Calculated properties

## zinc-blende LiF
LDA results
volume per atom: 9.7 Å³/atom
measured: LiF (Fm-3m): volume 8.17 Å³/atom (diffraction)